DFT results

We ran r²SCAN on Au6 Sc1 Zn1 (Cm) and found that its DOS near EF (about ±0.4 eV) is 0.444 states/eV per atom.
When MnCoZn2 (I4/mmm) (at 3 GPa) is calculated with SevenNet-l3i5 (machine-learned potential) (remark: doubtful: it relaxed to a cell whose proportions differ from the given one's by over 8%), the arithmetic mean of the Voigt and Reuss shear moduli is 50.48 GPa, the modulus of elasticity (Hill average) is 137.1 GPa, the elastic constant C11 is 210.5 GPa, the elastic constant C12 is 134.5 GPa, the elastic constant C13 is 145.6 GPa and the elastic constant C33 is 176.9 GPa.
We ran BEEF-vdW on Ge4 Hf1 Mn3 Ti1 (Fmm2) (remark: doubtful: it includes the strain energy of another functional's geometry) and found that its enthalpy of formation is -0.29 eV per atom.
When Cu2 Ge1 Mn1 S4 (I-42m) (-1% biaxial strain parallel to (001)) is calculated with GGA-PBEsol, the DOS near EF (about ±0.2 eV) is 0.126 states/eV per atom, the spin polarization near the Fermi level is 17.41 %, the largest on-site spin moment is 3.927 μB, the energy difference ΔE with respect to the unstrained lattice is 1.171 meV/atom and the average in-plane normal stress (+ tensile, − compressive) is -0.931 GPa. Measurements on unstrained Cu2 Ge1 Mn1 S4 (Pmn21) find an ordered moment of 4.3 μB (for Mn, neutron diffraction).
When Pb3BiO6 (R-3) is calculated with SCAN (remark: doubtful: it includes the strain energy of another functional's geometry), the enthalpy of formation is -1.09 eV per atom.
We ran GGA-PBEsol on zinc-blende boron nitride (+1% biaxial strain parallel to (111)) and found that its frequency of the lowest Γ-point optical mode (negative values denote imaginary frequencies) is 1014 cm⁻¹, its average high-frequency dielectric constant is 4.652, its n_avg (long-wavelength limit, mean over directions) is 2.157 and its linear birefringence (e-ray index minus o-ray index) is -0.016. In the lab, unstrained BN (F-43m) shows an electronic permittivity of 4.5. In the lab, unstrained BN (cubic (zincblende), F-43m) shows a refractive index of 2.117 (at 589 nm, 300 K). In the lab, unstrained BN (hexagonal layered (hBN), P63/mmc) shows a size of the birefringence of 0.9 (single crystal, at 250 nm, optically negative, imaging spectroscopic ellipsometry).
We ran rVV10 on germanium(IV) selenide (GeSe2) (I-42d) (+2.4% biaxial strain in (001), no Poisson relaxation) (remark: doubtful: it relaxed to a cell whose proportions differ from the given one's by over 8%) and found that its directionally averaged hole effective mass (harmonic mean) is 0.366 m_0, its energy difference ΔE with respect to the unstrained lattice is 3.768 meV/atom and its average in-plane normal stress (+ tensile, − compressive) is 0.854 GPa.
We ran LDA+U on zirconium tungstate (ZrW2O8) (P-3m1) and found that its average electron effective mass is 0.76 m_0.
When Co1 In1 Mn2 N1 (P4/mmm) (+2% biaxial strain parallel to (001)) is calculated with WC, the magnetization M is 0.66 Bohr magnetons per atom.
When Au2 Mn1 Pt1 (P4/mmm) is calculated with DFT-LDA (remark: not the ground state), the K0 is 208 GPa.
When SrBa2Te3 (P-3m1) is calculated with HSE, the theoretical electronic band gap is 2.33 eV.
When Hf2ZrS4Te2 (P-3m1) is calculated with rev-vdW-DF2, the atomic volume is 24.6 A^3/atom.
We ran GGA-PBEsol on KFeSe3 (R-3m) and found that its enthalpy of formation is -0.49 eV per atom.
We ran HSE on Co2 P2 Ti1 (I4/mmm) (remark: doubtful: it includes the strain energy of another functional's geometry) and found that its enthalpy of formation is -0.69 eV per atom.
When Pb7 S1 Te6 (R-3m) is calculated with GGA-PBEsol (remark: doubtful), the average electron effective mass is 0.12 m_0.
We ran r²SCAN on wurtzite ZnTe (P63mc) (+2% uniaxial strain along [11-20]) and found that its average electron effective mass is 0.11 m_0. Experiment gives unstrained ZnTe (cubic, F-43m) an electron mass of 0.122 m_e.